Relaxed structures from a DFT study of Pb on Ta's site in Ta3N5 (Cmcm)

They can include metastable forms and reference structures, such as a clean host or a free molecule. Learned potentials proposed many of the starting structures, and made any amorphous part.

A periodic cell (N100PbTa59, atomic moments summing to 0.7 μB), relaxed in r2SCAN with forces of up to 0.12 eV/Å left:
160
Lattice="5.8084 -5.1308 10.2984 5.8084 -5.1308 -10.2984 13.553 5.1308 0" pbc="T T T"
Ta 15.488 -1.365 -9.684
N 13.551 -1.966 -9.544
N 5.804 -4.652 -9.059
Ta 9.679 -3.108 -7.721
Ta 13.54 -3.114 -7.726
N 11.616 -2.422 -7.731
N 15.476 -2.436 -7.739
N 5.808 -4.751 -6.567
N 9.684 -4.649 -6.376
N 13.544 -4.647 -6.376
N 15.477 0.481 -6.383
N 9.69 -1.96 -5.922
N 13.556 -1.968 -5.916
N 17.406 -2.015 -5.936
N 21.319 -2.014 -5.938
Ta 19.361 -1.499 -5.851
Ta 9.681 -6.506 -5.773
Ta 7.756 -1.364 -5.774
Ta 11.621 -1.364 -5.771
Ta 15.488 -1.376 -5.777
Ta 9.698 -3.768 -4.536
Ta 13.553 -3.763 -4.534
Ta 17.414 -3.784 -4.543
Ta 15.475 1.36 -4.543
Pb 5.807 -3.787 -4.393
N 11.625 -3.151 -4.391
N 15.483 -3.162 -4.395
N 19.364 -3.218 -4.429
N 3.785 -3.085 -4.369
N 7.829 -3.085 -4.369
N 13.547 1.982 -4.386
N 19.361 -0.68 -4.012
N 9.659 -5.62 -3.927
N 13.546 -5.613 -3.925
N 7.784 -0.464 -3.923
N 11.631 -0.479 -3.93
N 15.517 -0.489 -3.933
N 11.615 -7.844 -2.561
Ta 9.677 -7.155 -2.579
Ta 13.557 -7.147 -2.575
N 9.708 -2.687 -2.558
N 13.565 -2.705 -2.577
N 17.427 -2.738 -2.586
N 21.302 -2.733 -2.586
Ta 11.633 -2.011 -2.578
Ta 15.499 -2.025 -2.586
Ta 19.364 -2.044 -2.588
N 11.614 2.42 -2.573
N 15.463 2.441 -2.555
Ta 13.545 3.123 -2.577
N 5.808 -2.566 -2.464
Ta 3.829 -1.968 -2.539
Ta 7.793 -1.97 -2.54
N 19.362 -0.467 -1.268
N 9.677 -5.613 -1.234
N 13.556 -5.611 -1.231
N 17.425 -5.617 -1.231
N 21.301 -5.615 -1.232
N 3.838 -0.461 -1.211
N 7.787 -0.462 -1.211
N 11.629 -0.483 -1.234
N 15.491 -0.486 -1.24
N 9.678 -8.289 -0.759
N 13.551 -8.284 -0.757
N 7.758 -3.157 -0.751
N 11.627 -3.159 -0.759
N 15.494 -3.16 -0.764
N 19.362 -3.159 -0.761
N 9.681 1.975 -0.759
N 3.858 -3.158 -0.749
N 13.544 1.98 -0.748
Ta 11.615 -8.883 -0.622
Ta 9.688 -3.762 -0.624
Ta 13.558 -3.761 -0.624
Ta 17.426 -3.766 -0.63
Ta 21.3 -3.763 -0.628
Ta 5.81 -3.744 -0.64
Ta 7.747 1.39 -0.609
Ta 11.613 1.366 -0.626
Ta 15.486 1.363 -0.63
Ta 9.669 -6.496 0.613
Ta 13.556 -6.494 0.617
Ta 17.426 -6.494 0.616
Ta 3.87 -1.362 0.628
Ta 7.749 -1.364 0.628
Ta 11.618 -1.378 0.607
Ta 15.492 -1.379 0.605
Ta 19.359 -1.358 0.598
Ta 13.55 3.747 0.609
N 11.614 -7.1 0.749
N 17.429 -1.97 0.747
N 21.29 -1.966 0.746
N 15.49 -7.096 0.756
N 5.811 -1.961 0.75
N 9.685 -1.969 0.759
N 13.556 -1.97 0.756
N 11.612 3.16 0.762
N 15.488 3.162 0.764
N 5.809 -4.645 1.215
N 9.683 -4.648 1.221
N 13.556 -4.646 1.22
N 17.429 -4.646 1.221
N 21.292 -4.646 1.22
N 3.877 0.489 1.232
N 7.731 0.488 1.23
N 11.597 0.472 1.213
N 15.496 0.471 1.212
N 13.55 2.641 2.548
Ta 11.611 -8.215 2.557
N 9.665 -7.539 2.562
N 13.561 -7.54 2.566
Ta 5.812 -3.119 2.56
Ta 9.681 -3.112 2.569
Ta 13.551 -3.11 2.569
Ta 17.428 -3.111 2.565
Ta 21.289 -3.108 2.565
N 3.881 -2.435 2.557
N 7.743 -2.427 2.566
N 11.616 -2.436 2.568
N 15.492 -2.434 2.565
N 19.358 -2.414 2.557
Ta 11.584 1.992 2.555
Ta 15.511 1.991 2.552
N 5.809 -4.647 3.92
N 9.689 -4.641 3.919
N 13.539 -4.641 3.918
N 17.43 -4.646 3.918
N 11.588 0.46 3.91
N 15.521 0.461 3.909
N 11.613 -7.092 4.346
N 5.806 -1.969 4.378
N 9.673 -1.965 4.378
N 13.553 -1.964 4.379
N 17.428 -1.977 4.378
N 21.284 -1.965 4.371
Ta 9.662 -6.497 4.522
Ta 7.739 -1.367 4.528
Ta 11.611 -1.382 4.523
Ta 15.492 -1.383 4.521
Ta 19.355 -1.367 4.527
Ta 5.812 -3.76 5.758
Ta 9.677 -3.758 5.762
Ta 13.555 -3.761 5.762
Ta 17.427 -3.76 5.761
Ta 15.507 1.348 5.755
N 3.884 -3.158 5.907
N 11.614 -3.169 5.909
N 15.492 -3.162 5.904
N 7.74 -3.149 5.907
N 9.632 -5.594 6.374
N 11.606 -0.496 6.369
N 15.509 -0.494 6.369
N 19.358 -0.478 6.373
N 9.677 -2.695 7.725
N 13.555 -2.696 7.723
Ta 11.618 -2.023 7.719
Ta 15.493 -2.021 7.72
N 19.355 -0.478 9.079
N 11.615 -3.16 9.536
Ta 9.677 -3.74 9.693

A periodic cell (N100PbTa59, charge +2, atomic moments summing to 0.7 μB), relaxed in r2SCAN with forces of up to 0.15 eV/Å left:
160
Lattice="5.8084 -5.1308 10.2984 5.8084 -5.1308 -10.2984 13.553 5.1308 0" pbc="T T T"
Ta 15.477 -1.365 -9.689
N 13.541 -1.953 -9.547
N 5.78 -4.665 -9.082
Ta 9.669 -3.099 -7.701
Ta 13.514 -3.119 -7.73
N 11.608 -2.403 -7.736
N 15.453 -2.448 -7.75
N 5.883 -4.744 -6.355
N 9.759 -4.635 -6.375
N 13.554 -4.649 -6.374
N 15.432 0.48 -6.377
Ta 19.324 -1.502 -6.106
N 17.376 -1.956 -5.966
N 21.308 -1.937 -5.953
N 13.536 -1.978 -5.924
N 9.683 -1.947 -5.921
Ta 9.684 -6.479 -5.765
Ta 7.677 -1.374 -5.763
Ta 15.445 -1.37 -5.77
Ta 11.602 -1.342 -5.775
Ta 13.564 -3.758 -4.531
Ta 9.748 -3.706 -4.546
Ta 17.431 -3.704 -4.538
Ta 15.275 1.361 -4.535
N 15.5 -3.156 -4.391
N 11.646 -3.122 -4.389
N 7.852 -3.038 -4.393
N 19.346 -2.887 -4.391
N 17.838 0.649 -4.392
N 3.905 -3.356 -4.343
Pb 6.692 -4.758 -3.966
N 9.552 -5.58 -3.927
N 13.553 -5.607 -3.918
N 11.573 -0.459 -3.93
N 15.314 -0.499 -3.925
N 7.726 -0.443 -3.92
N 15.533 2.434 -2.67
N 11.603 -7.81 -2.584
Ta 9.678 -7.137 -2.558
Ta 13.541 -7.136 -2.567
N 9.702 -2.669 -2.554
N 13.549 -2.723 -2.57
Ta 11.615 -1.991 -2.566
Ta 15.451 -2.014 -2.568
Ta 7.745 -1.945 -2.568
N 11.605 2.481 -2.582
Ta 13.551 3.15 -2.571
N 17.397 -2.696 -2.547
N 21.296 -2.708 -2.545
N 5.814 -2.605 -2.479
Ta 3.944 -1.898 -2.486
Ta 19.334 -2.141 -2.355
N 19.306 -0.486 -1.285
N 9.685 -5.61 -1.22
N 13.527 -5.617 -1.209
N 17.364 -5.597 -1.217
N 21.319 -5.592 -1.221
N 11.647 -0.461 -1.237
N 15.504 -0.479 -1.234
N 3.923 -0.445 -1.207
N 7.758 -0.447 -1.215
N 9.693 -8.277 -0.751
N 13.545 -8.279 -0.754
N 7.751 -3.162 -0.766
N 3.858 -3.145 -0.751
N 9.673 1.989 -0.779
N 13.565 1.982 -0.803
N 15.458 -3.152 -0.738
N 19.351 -3.216 -0.734
N 11.615 -3.138 -0.748
Ta 11.61 1.393 -0.651
Ta 15.5 1.371 -0.65
Ta 11.628 -8.866 -0.567
Ta 9.68 -3.751 -0.627
Ta 13.526 -3.77 -0.606
Ta 17.347 -3.776 -0.582
Ta 21.353 -3.762 -0.58
Ta 5.806 -3.712 -0.63
Ta 7.734 1.408 -0.621
Ta 9.689 -6.487 0.639
Ta 13.515 -6.495 0.648
Ta 17.409 -6.494 0.636
Ta 3.868 -1.352 0.649
Ta 11.62 -1.366 0.604
Ta 15.478 -1.368 0.62
Ta 7.744 -1.347 0.612
Ta 13.547 3.776 0.558
N 5.81 -1.979 0.739
N 9.675 -1.953 0.748
Ta 19.357 -1.354 0.68
N 11.611 3.165 0.743
N 11.604 -7.108 0.793
N 15.469 -7.104 0.768
N 13.547 -1.954 0.765
N 17.419 -1.959 0.76
N 21.29 -1.963 0.76
N 15.488 3.18 0.753
N 21.308 -4.651 1.239
N 5.825 -4.641 1.213
N 9.686 -4.629 1.228
N 13.527 -4.64 1.238
N 17.396 -4.638 1.245
N 3.851 0.492 1.237
N 7.708 0.496 1.223
N 11.572 0.49 1.198
N 15.504 0.497 1.199
Ta 9.683 -3.074 2.55
Ta 11.518 1.981 2.524
Ta 15.553 1.998 2.533
N 13.541 2.646 2.502
N 9.657 -7.597 2.573
N 13.542 -7.584 2.598
Ta 5.837 -3.104 2.573
Ta 13.535 -3.099 2.587
Ta 17.398 -3.081 2.586
Ta 21.298 -3.116 2.595
N 3.891 -2.43 2.556
N 7.744 -2.4 2.572
N 11.608 -2.392 2.572
N 15.473 -2.401 2.579
N 19.351 -2.383 2.567
Ta 11.62 -8.3 2.706
N 5.823 -4.627 3.915
N 9.671 -4.612 3.896
N 13.531 -4.622 3.932
N 17.4 -4.616 3.925
N 11.59 0.505 3.927
N 15.481 0.526 3.925
N 11.573 -7.025 4.322
Ta 9.687 -6.416 4.428
N 5.804 -1.966 4.391
N 9.675 -1.993 4.411
N 21.295 -1.997 4.435
N 13.534 -1.933 4.384
N 17.405 -1.927 4.386
Ta 7.744 -1.361 4.54
Ta 11.61 -1.34 4.544
Ta 15.464 -1.323 4.537
Ta 19.348 -1.332 4.516
Ta 5.799 -3.738 5.779
Ta 9.668 -3.744 5.799
Ta 13.526 -3.741 5.754
Ta 17.342 -3.749 5.765
Ta 15.467 1.44 5.768
N 7.735 -3.16 5.917
N 19.28 -3.154 5.9
N 3.848 -3.137 5.908
N 11.599 -3.134 5.92
N 15.453 -3.111 5.912
N 9.665 -5.668 6.306
N 19.346 -0.469 6.357
N 11.669 -0.431 6.38
N 15.41 -0.419 6.374
N 9.669 -2.708 7.723
N 13.534 -2.656 7.734
Ta 11.612 -1.984 7.722
Ta 15.468 -1.971 7.719
N 19.383 -0.456 9.046
N 11.604 -3.127 9.54
Ta 9.678 -3.703 9.718

A periodic cell (N100PbTa59, charge -3), relaxed in r2SCAN:
160
Lattice="5.8084 -5.1308 10.2984 5.8084 -5.1308 -10.2984 13.553 5.1308 0" pbc="T T T"
Ta 15.495 -1.369 -9.676
N 13.554 -1.963 -9.541
N 5.812 -4.652 -9.136
Ta 9.683 -3.11 -7.711
Ta 13.554 -3.11 -7.723
N 11.632 -2.427 -7.731
N 15.486 -2.432 -7.735
N 5.8 -4.768 -6.579
N 9.686 -4.644 -6.368
N 13.547 -4.643 -6.373
N 15.477 0.485 -6.374
N 13.573 -1.962 -5.912
N 17.426 -2.033 -5.93
N 21.309 -2.044 -5.946
N 9.711 -1.947 -5.944
Ta 19.369 -1.406 -5.94
Ta 9.659 -6.499 -5.755
Ta 11.63 -1.369 -5.768
Ta 15.512 -1.366 -5.755
Ta 7.729 -1.391 -5.743
Ta 13.569 -3.755 -4.53
Ta 17.441 -3.806 -4.544
Ta 9.704 -3.727 -4.525
Ta 15.465 1.403 -4.535
N 11.641 -3.142 -4.388
N 15.481 -3.148 -4.389
N 3.713 -2.986 -4.351
N 13.533 1.989 -4.395
Pb 5.806 -3.94 -4.314
N 19.365 -3.524 -4.311
N 7.895 -2.99 -4.35
N 19.451 -0.963 -4.056
N 9.625 -5.608 -3.922
N 13.549 -5.609 -3.925
N 11.629 -0.482 -3.919
N 15.55 -0.475 -3.922
N 7.746 -0.428 -3.899
N 11.614 -7.82 -2.586
Ta 9.672 -7.154 -2.588
Ta 13.549 -7.145 -2.575
N 17.414 -2.762 -2.561
N 21.322 -2.781 -2.557
N 13.568 -2.716 -2.563
Ta 19.372 -2.115 -2.582
Ta 3.85 -1.955 -2.563
Ta 7.77 -1.958 -2.563
Ta 11.634 -2.022 -2.559
Ta 15.505 -2.026 -2.59
N 11.607 2.389 -2.57
Ta 13.54 3.11 -2.569
N 9.739 -2.71 -2.518
N 15.429 2.427 -2.52
N 5.808 -2.386 -2.352
N 19.355 -0.486 -1.276
N 9.687 -5.621 -1.227
N 13.554 -5.617 -1.225
N 17.432 -5.626 -1.227
N 21.303 -5.624 -1.229
N 7.838 -0.45 -1.193
N 11.629 -0.496 -1.224
N 15.474 -0.493 -1.236
N 3.77 -0.45 -1.194
N 9.689 -8.288 -0.755
N 13.545 -8.275 -0.759
N 3.852 -3.171 -0.756
N 7.763 -3.168 -0.752
N 15.492 -3.163 -0.753
N 9.681 1.974 -0.751
Ta 5.806 -3.741 -0.651
N 11.64 -3.17 -0.731
N 19.366 -3.223 -0.683
N 13.528 1.957 -0.742
Ta 11.611 -8.895 -0.626
Ta 9.688 -3.769 -0.629
Ta 13.565 -3.772 -0.612
Ta 17.429 -3.776 -0.623
Ta 21.304 -3.773 -0.621
Ta 7.749 1.388 -0.606
Ta 11.608 1.355 -0.617
Ta 15.479 1.364 -0.641
Ta 9.687 -6.508 0.624
Ta 13.541 -6.509 0.631
Ta 17.422 -6.507 0.62
Ta 3.862 -1.363 0.621
Ta 7.752 -1.364 0.619
Ta 11.616 -1.397 0.621
Ta 15.489 -1.385 0.605
Ta 19.363 -1.369 0.589
Ta 13.548 3.751 0.597
N 5.809 -1.955 0.743
N 17.425 -1.974 0.748
N 11.617 -7.099 0.76
N 15.488 -7.1 0.766
N 9.682 -1.978 0.764
N 13.556 -1.973 0.77
N 21.297 -1.969 0.75
N 11.612 3.152 0.761
N 15.483 3.155 0.756
N 9.685 -4.659 1.23
N 13.563 -4.656 1.231
N 17.402 -4.663 1.234
N 21.323 -4.66 1.235
N 5.808 -4.643 1.202
N 3.887 0.484 1.242
N 7.733 0.488 1.241
N 11.579 0.457 1.217
N 15.504 0.459 1.21
N 19.351 -2.426 2.542
Ta 15.504 1.974 2.55
N 13.552 2.576 2.499
Ta 11.611 -8.263 2.606
N 9.668 -7.576 2.569
N 13.563 -7.572 2.575
Ta 5.8 -3.114 2.551
Ta 9.667 -3.13 2.577
Ta 13.555 -3.125 2.586
Ta 17.429 -3.12 2.56
Ta 21.29 -3.112 2.569
N 11.611 -2.454 2.573
N 3.878 -2.436 2.552
N 7.735 -2.426 2.567
N 15.494 -2.446 2.567
Ta 11.595 1.977 2.563
N 17.447 -4.653 3.92
N 5.796 -4.64 3.909
N 9.64 -4.635 3.928
N 13.573 -4.635 3.93
N 11.587 0.447 3.909
N 15.524 0.441 3.904
N 11.613 -7.004 4.298
N 21.266 -1.948 4.339
N 5.793 -1.956 4.372
N 9.66 -1.956 4.367
N 17.432 -1.99 4.368
N 13.551 -1.946 4.375
Ta 7.727 -1.364 4.529
Ta 11.597 -1.395 4.528
Ta 15.504 -1.399 4.524
Ta 19.356 -1.361 4.517
Ta 9.687 -6.518 4.556
Ta 9.664 -3.751 5.746
Ta 15.484 1.32 5.748
Ta 5.798 -3.757 5.756
Ta 13.552 -3.755 5.75
Ta 17.426 -3.771 5.762
N 11.609 -3.162 5.903
N 15.491 -3.173 5.902
N 3.885 -3.147 5.906
N 7.731 -3.146 5.902
N 9.673 -5.558 6.395
N 11.508 -0.521 6.37
N 15.606 -0.526 6.366
N 19.352 -0.477 6.362
N 9.668 -2.699 7.731
N 13.552 -2.683 7.729
Ta 11.605 -2.029 7.719
Ta 15.496 -2.027 7.721
N 19.345 -0.49 9.048
N 11.611 -3.168 9.542
Ta 9.667 -3.745 9.697

A periodic cell (N100PbTa59, charge -2, atomic moments summing to 0.8 μB), relaxed in r2SCAN with forces of up to 0.11 eV/Å left:
160
Lattice="5.8084 -5.1308 10.2984 5.8084 -5.1308 -10.2984 13.553 5.1308 0" pbc="T T T"
Ta 15.492 -1.373 -9.683
N 13.552 -1.966 -9.546
N 5.807 -4.652 -9.129
Ta 9.68 -3.111 -7.719
Ta 13.55 -3.112 -7.728
N 11.625 -2.427 -7.733
N 15.483 -2.434 -7.738
N 5.805 -4.753 -6.556
N 9.684 -4.649 -6.375
N 13.544 -4.647 -6.379
N 15.481 0.48 -6.381
N 9.698 -1.958 -5.937
N 13.563 -1.968 -5.916
N 17.418 -2.02 -5.934
N 21.304 -2.02 -5.94
Ta 19.362 -1.402 -5.896
Ta 9.667 -6.501 -5.767
Ta 7.732 -1.377 -5.762
Ta 11.622 -1.37 -5.773
Ta 15.5 -1.371 -5.768
Ta 13.562 -3.761 -4.537
Ta 17.43 -3.792 -4.549
Ta 9.699 -3.744 -4.534
Ta 15.473 1.384 -4.541
Pb 5.807 -3.88 -4.381
N 19.363 -3.37 -4.367
N 15.483 -3.158 -4.395
N 11.633 -3.148 -4.392
N 3.76 -3.041 -4.367
N 7.855 -3.041 -4.365
N 13.54 1.981 -4.399
N 19.379 -0.82 -3.999
N 9.637 -5.612 -3.929
N 13.549 -5.613 -3.93
N 7.766 -0.452 -3.914
N 11.626 -0.483 -3.927
N 15.535 -0.482 -3.93
N 11.612 -7.825 -2.588
Ta 9.675 -7.156 -2.588
Ta 13.552 -7.148 -2.58
N 17.414 -2.765 -2.57
N 21.312 -2.767 -2.57
N 13.566 -2.712 -2.573
Ta 19.366 -2.107 -2.587
Ta 3.846 -1.974 -2.558
Ta 7.778 -1.974 -2.559
Ta 11.632 -2.02 -2.571
Ta 15.502 -2.03 -2.59
N 11.61 2.404 -2.577
Ta 13.544 3.11 -2.581
N 9.72 -2.7 -2.545
N 15.451 2.429 -2.548
N 5.809 -2.504 -2.419
N 19.359 -0.486 -1.266
N 9.681 -5.619 -1.234
N 13.554 -5.617 -1.23
N 17.426 -5.624 -1.229
N 21.305 -5.622 -1.232
N 3.82 -0.461 -1.211
N 7.791 -0.461 -1.208
N 11.625 -0.492 -1.232
N 15.484 -0.493 -1.241
N 9.684 -8.291 -0.762
N 13.548 -8.285 -0.766
N 3.855 -3.164 -0.755
N 7.761 -3.164 -0.753
N 15.49 -3.164 -0.757
N 9.679 1.968 -0.762
N 13.537 1.959 -0.758
N 11.631 -3.167 -0.75
N 19.363 -3.201 -0.716
Ta 11.613 -8.898 -0.632
Ta 9.687 -3.77 -0.627
Ta 13.559 -3.77 -0.619
Ta 17.425 -3.774 -0.623
Ta 21.302 -3.77 -0.622
Ta 5.808 -3.747 -0.65
Ta 7.746 1.383 -0.612
Ta 11.61 1.358 -0.625
Ta 15.481 1.36 -0.636
Ta 9.683 -6.507 0.616
Ta 13.543 -6.508 0.622
Ta 17.422 -6.507 0.616
Ta 3.866 -1.364 0.619
Ta 7.749 -1.366 0.618
Ta 11.616 -1.387 0.612
Ta 15.489 -1.381 0.604
Ta 19.361 -1.367 0.591
Ta 13.549 3.755 0.592
N 11.615 -7.103 0.749
N 5.808 -1.959 0.744
N 17.424 -1.973 0.747
N 21.295 -1.971 0.748
N 15.486 -7.102 0.758
N 9.682 -1.974 0.758
N 13.554 -1.973 0.76
N 11.614 3.153 0.753
N 15.484 3.158 0.753
N 9.685 -4.656 1.222
N 13.556 -4.655 1.223
N 17.409 -4.661 1.228
N 21.309 -4.66 1.227
N 5.807 -4.648 1.208
N 3.875 0.485 1.234
N 7.739 0.487 1.232
N 11.592 0.465 1.213
N 15.494 0.467 1.209
N 13.549 2.613 2.519
Ta 11.611 -8.26 2.585
N 9.669 -7.571 2.561
N 13.56 -7.569 2.565
Ta 5.802 -3.116 2.552
Ta 9.671 -3.123 2.571
Ta 13.551 -3.121 2.577
Ta 17.426 -3.117 2.56
Ta 21.289 -3.113 2.566
N 3.875 -2.435 2.554
N 7.738 -2.428 2.564
N 11.612 -2.445 2.568
N 15.49 -2.439 2.563
N 19.352 -2.428 2.55
Ta 11.596 1.99 2.557
Ta 15.497 1.99 2.551
N 17.434 -4.652 3.916
N 5.803 -4.644 3.909
N 9.656 -4.637 3.919
N 13.563 -4.637 3.921
N 11.589 0.455 3.905
N 15.518 0.454 3.903
N 11.614 -7.01 4.295
N 5.797 -1.964 4.372
N 9.668 -1.961 4.371
N 13.551 -1.957 4.376
N 17.427 -1.983 4.371
N 21.278 -1.961 4.352
Ta 9.686 -6.508 4.535
Ta 7.732 -1.368 4.524
Ta 11.604 -1.385 4.523
Ta 15.497 -1.387 4.52
Ta 19.358 -1.366 4.515
Ta 15.489 1.339 5.747
Ta 5.803 -3.761 5.753
Ta 9.669 -3.761 5.75
Ta 13.553 -3.761 5.752
Ta 17.424 -3.768 5.757
N 3.881 -3.156 5.902
N 7.736 -3.151 5.9
N 11.611 -3.169 5.903
N 15.49 -3.17 5.902
N 9.652 -5.583 6.381
N 11.565 -0.51 6.366
N 15.546 -0.51 6.363
N 19.356 -0.481 6.36
N 9.673 -2.7 7.724
N 13.553 -2.693 7.723
Ta 11.612 -2.029 7.715
Ta 15.494 -2.027 7.716
N 19.352 -0.491 9.046
N 11.612 -3.166 9.536
Ta 9.672 -3.749 9.69

A periodic cell (N50PbTa29, charge +3), relaxed in HSE06 with forces of up to 0.29 eV/Å left:
80
Lattice="0 -10.2616 0 0 0 10.2984 -9.6807 -5.1308 0" pbc="T T T"
Ta -7.753 -11.651 0.624
Ta -3.886 -11.63 0.606
Ta -9.64 -6.471 0.604
Ta -5.769 -6.473 0.615
Ta -1.927 -6.548 0.696
N -1.92 -1.979 0.733
N -9.674 -12.26 0.776
N -5.815 -12.249 0.753
N -7.709 -7.102 0.75
N -3.866 -7.117 0.785
N -7.677 -9.787 1.22
N -3.871 -9.779 1.214
N -0.016 -9.792 1.16
N -2.03 -4.66 1.23
N -5.822 -4.645 1.204
Ta -7.652 -8.287 2.545
N -9.669 -7.591 2.473
Ta -2.034 -3.119 2.503
N -3.887 -2.417 2.536
N -7.742 -12.735 2.584
Ta -3.845 -8.292 2.604
N -5.767 -7.559 2.595
N -1.936 -7.6 2.572
Ta -5.821 -3.126 2.553
Ta -9.645 -13.464 2.695
N -9.551 -15.041 3.907
N -7.763 -9.763 3.937
N -3.884 -9.781 3.939
N -5.63 -4.65 3.909
N -1.868 -4.59 3.895
Ta -0.011 -1.506 4.171
N -7.72 -7.079 4.347
N -0.022 -7.055 4.305
N -1.965 -2.012 4.347
N -5.798 -12.26 4.371
Ta -1.868 -6.377 4.404
Ta -7.806 -11.652 4.536
Ta -3.887 -11.617 4.523
N -3.807 -7.169 4.502
Ta -5.76 -6.473 4.47
Ta -7.849 -8.866 5.736
Ta -5.704 -3.675 5.731
Ta -4.147 -8.865 5.8
Ta -1.911 -3.703 5.785
N -7.612 -13.304 5.922
N -5.913 -8.313 5.904
N -3.809 -3.136 5.928
N -0.018 -2.905 5.917
N -1.471 -9.841 5.997
N -1.637 -8.759 6.088
N -1.892 -5.662 6.277
N -6.051 -5.586 6.319
Pb -8.447 -4.948 6.285
N -7.866 -10.699 6.359
N -3.978 -10.748 6.36
N -3.806 -7.792 7.562
N -5.772 -12.942 7.745
Ta -7.775 -12.2 7.719
Ta -3.886 -12.245 7.74
N -7.716 -7.812 7.748
N -1.94 -2.733 7.749
Ta -5.788 -7.11 7.771
Ta -1.854 -6.941 7.849
N -0.01 -7.638 7.859
Ta -9.678 -7.272 7.938
N -0.026 -0.478 8.974
N -7.679 -10.726 9.1
N -3.825 -10.728 9.082
N -5.756 -5.6 9.06
N -1.889 -5.573 9.133
N -7.742 -13.41 9.52
N -5.749 -8.265 9.496
N -9.653 -8.337 9.552
N -1.954 -8.245 9.554
N -3.877 -3.14 9.562
Ta -7.655 -8.899 9.693
Ta -3.835 -8.89 9.716
Ta -0.008 -8.813 9.68
Ta -5.82 -3.723 9.664
Ta -2 -3.721 9.738

A periodic cell (N50PbTa29, charge +2, net moment 1 μB), relaxed in HSE06 with forces of up to 0.45 eV/Å left:
80
Lattice="0 -10.2616 0 0 0 10.2984 -9.6807 -5.1308 0" pbc="T T T"
Ta -7.734 -11.664 0.634
Ta -3.87 -11.627 0.608
Ta -9.642 -6.483 0.605
Ta -5.769 -6.491 0.621
N -7.713 -7.114 0.745
Ta -1.914 -6.557 0.677
N -1.915 -1.993 0.737
N -9.663 -12.276 0.775
N -5.799 -12.25 0.759
N -3.853 -7.127 0.775
N -9.671 -14.938 1.18
N -7.68 -9.799 1.223
N -3.862 -9.784 1.21
N -5.809 -4.656 1.212
N -2.014 -4.676 1.226
Ta -7.646 -8.29 2.55
N -9.666 -7.598 2.485
Ta -2.024 -3.132 2.512
N -3.877 -2.434 2.541
N -7.735 -12.732 2.583
Ta -3.847 -8.276 2.601
N -5.773 -7.574 2.571
N -1.927 -7.607 2.571
Ta -5.82 -3.128 2.568
Ta -9.655 -13.45 2.701
N -9.583 -15.027 3.924
N -7.727 -9.758 3.944
N -3.895 -9.79 3.934
N -5.694 -4.648 3.918
N -1.885 -4.616 3.903
Ta -0.003 -1.511 4.183
N -7.717 -7.087 4.336
N -0.012 -7.032 4.293
N -1.959 -2.024 4.345
N -5.792 -12.251 4.36
N -3.839 -7.133 4.431
Ta -7.794 -11.643 4.543
Ta -3.889 -11.636 4.528
Ta -5.774 -6.476 4.509
Ta -1.888 -6.401 4.454
Ta -7.806 -8.851 5.744
Ta -5.725 -3.72 5.747
Ta -4.073 -8.905 5.771
Ta -1.903 -3.703 5.785
N -7.604 -13.294 5.912
N -1.525 -9.608 5.922
N -5.875 -8.283 5.91
N -3.813 -3.142 5.924
N -0.001 -2.904 5.916
N -1.893 -8.497 5.974
N -5.931 -5.594 6.345
N -1.887 -5.639 6.306
Pb -8.784 -4.749 6.307
N -4.028 -10.762 6.364
N -7.847 -10.691 6.368
N -3.808 -7.809 7.623
N -5.776 -12.946 7.75
Ta -3.881 -12.261 7.739
Ta -7.739 -12.202 7.728
N -1.931 -2.736 7.749
N -9.653 -12.86 7.829
N -7.706 -7.825 7.757
Ta -5.767 -7.117 7.751
Ta -1.833 -7.017 7.817
Ta -9.659 -7.277 7.933
N -0.013 -0.497 8.997
N -7.676 -10.736 9.103
N -3.815 -10.744 9.077
N -5.759 -5.611 9.075
N -1.861 -5.602 9.115
N -7.725 -13.415 9.536
N -9.65 -8.354 9.546
N -5.747 -8.281 9.512
N -1.929 -8.263 9.552
N -3.867 -3.159 9.553
Ta -9.667 -13.962 9.7
Ta -7.646 -8.902 9.695
Ta -3.83 -8.897 9.693
Ta -1.987 -3.755 9.725
Ta -5.808 -3.746 9.676
